DFT results

PBE run on Ni3Bi4 (space group C2/m) finished: lattice constant a = 13.02 Å, lattice constant b = 4.185 Å, lattice constant c = 5.795 Å, density = 11.16 g/cm³, mean distance to the nearest neighbour = 2.737 Å, β of the conventional cell = 107.4 °
PBEsol run on Ca3BN3 (space group P4/mmm) finished: lattice constant a = 3.524 Å, lattice constant c = 8.081 Å, density = 2.864 g/cm³, mean distance to the nearest neighbour = 1.897 Å, shortest distance between two atoms = 1.353 Å; vs measured: a = 3.549, c = 8.214 Å (diffraction)